How well do first-principles methods describe K3Ag3Ta2S8 (C2/c)?

### Volume
| source | value | notes |
|---|---|---|
| r2SCAN+rVV10 | 26.94 Å³/atom | calculated |
| expt. | 25.37 Å³/atom | diffraction |